First-principles data

When the (110) facet of cubic HoOH (space group #216) (thickness t = 3.7 Å) is calculated with BEEF-vdW, the ionization potential (IP) is 4.8 eV.
When the (010) facet of monoclinic In2PAs (space group #8) (thickness t = 6.3 Å) is calculated with DFT (PBEsol), the ionization potential (IP) is 5.1 eV.
We ran hybrid DFT (HSE06) on the (010) facet of monoclinic YBiO4 (space group #15) (thickness t = 5.5 Å) and found that its ionization potential (IP) is 8.0 eV.
We ran DFT-LDA on a two-dimensional crystal of monoclinic Sn3O4 (space group #14) (thickness of 2 layers) and found that its ionization potential (IP) is 5.2 eV.
We ran DFT (r2SCAN) on the (100) facet of tetragonal SrCaCr2O8 (space group #119) (thickness t = 7.4 Å) and found that its ionization potential (IP) is 7.6 eV.
When a two-dimensional crystal of PbGe2Br6 is calculated with DFT (PBEsol), the ionization potential (IP) is 6.5 eV.
We ran r2SCAN+rVV10 on a two-dimensional crystal of monoclinic ScBi4SbTe9 (space group #8) (thickness of 2 layers) (remark: doubtful) and found that its ionization potential (IP) is 5.6 eV.
When the (11-20) facet of trigonal Ac2S2Te (space group #164) (thickness t = 7.3 Å) is calculated with TASK, the ionization potential (IP) is 4.0 eV.
We ran DFT-LDA on the (11-20) facet of trigonal CsNaCd2Sb2 (space group #164) (thickness t = 9.7 Å) and found that its ionization potential (IP) is 3.7 eV.
When the (11-20) surface of In3GaAsSb3 (space group R3m) (6.7 Å film) is calculated with hybrid DFT (HSE06), the ionization potential (IP) is 5.0 eV.
When the (11-20) surface of BaBePH (space group P3m1) (9.9 Å film) is calculated with DFT (PBEsol), the ionization potential (IP) is 3.7 eV.
We ran DFT (PBEsol) on a (010) surface slab of Li2PbO3 (thickness t ≈ 14 Å) and found that its ionization potential (IP) is 5.4 eV.
We ran DFT (r2SCAN) on the (100) surface of SrTiO3 (space group P21/m) (16.1 Å film) and found that its ionization potential (IP) is 5.8 eV. When SrTiO3 (cubic perovskite, Pm-3m) is measured, the ionisation energy is 7.5 eV ((001) face, photoelectron spectroscopy).
We ran DFT (PBEsol) on the (110) surface of Rb2NaRhF6 (space group Fm-3m) (12.0 Å film) and found that its ionization potential (IP) is 4.9 eV.
We ran r2SCAN+D3(BJ) on the (100) facet of monoclinic InGa2P3 (space group #12) (thickness t = 17.9 Å) and found that its ionization potential (IP) is 4.8 eV.
We ran DFT-LDA on a two-dimensional crystal of rhombohedral Cu2SnCl6 (space group #148) (1L) and found that its ionization potential (IP) is 6.2 eV.
When the (110) facet of monoclinic MgCd2Se3 (space group #12) (thickness t = 11.2 Å) is calculated with r2SCAN+rVV10, the ionization potential (IP) is 5.2 eV.
We ran MGGAC on the (010) facet of monoclinic Ca4PBr5 (space group #12) (thickness t = 8.3 Å) and found that its ionization potential (IP) is 4.5 eV.
We ran N12-SX on a Sb substitutional on Bi (site 1 of 2) in a sheet of SnGeBi4Te8 (25% Sb doping) and found that its ionization potential (IP) is 5.0 eV.
We ran PBEsol+D3 on the (10-11) facet of trigonal MgBe2N2 (space group #164) (thickness t = 13.6 Å) and found that its ionization potential (IP) is 4.2 eV.
We ran hybrid DFT (HSE06) on a (010) surface slab of Hg3ZnS4 (slab thickness of about 8 Å, indexed in the ordered cell, S atoms nearest the surface replaced with Te) and found that its ionization potential (IP) is 5.4 eV.
When a two-dimensional crystal of hexagonal MoSeTe (space group #186) (thickness of 4 layers) is calculated with DFT-LDA (remark: doubtful), the ionization potential (IP) is 3.8 eV.
We ran DFT (PBEsol) on the (11-20) facet of trigonal InAl3As3Sb (space group #156) (thickness t = 6.2 Å) and found that its ionization potential (IP) is 5.2 eV.
When the (010) facet of monoclinic CdZn4Te5 (space group #8) (thickness t = 6.5 Å) is calculated with DFT (r2SCAN), the ionization potential (IP) is 5.5 eV.
We ran DFT (PBEsol) on the (11-20) facet of rhombohedral SrIn2P2 (space group #166) (thickness t = 8.2 Å) and found that its ionization potential (IP) is 3.6 eV.
We ran DFT-LDA on a two-dimensional crystal of orthorhombic GaAlSe3 (space group #36) (thickness of 2 layers) and found that its ionization potential (IP) is 6.3 eV.
We ran DFT-LDA on a two-dimensional crystal of monoclinic Hf2ZrS2Se4 (space group #12) (thickness of 2 layers) and found that its ionization potential (IP) is 5.9 eV.
When a (100) film of KAuBr3 (about 11 Å thick (on the ordered crystal's own axes), with I for the outermost Br) is calculated with HISS, the ionization potential (IP) is 6.2 eV.
When the (11-20) facet of trigonal SrCu2Se2 (space group #164) (thickness t = 10.3 Å) is calculated with hybrid DFT (HSE06), the ionization potential (IP) is 4.3 eV.
When the (010) facet of monoclinic Rb5Cl4I (space group #12) (thickness t = 9.4 Å) is calculated with HSE12, the ionization potential (IP) is 6.1 eV.
When the (100) facet of monoclinic CsO3 (space group #14) (thickness t = 11.6 Å) is calculated with DFT-LDA, the ionization potential (IP) is 4.0 eV.
When the (010) facet of orthorhombic RbTlAu2I4 (space group #23) (thickness t = 8.5 Å) is calculated with DFT (PBEsol), the ionization potential (IP) is 5.5 eV.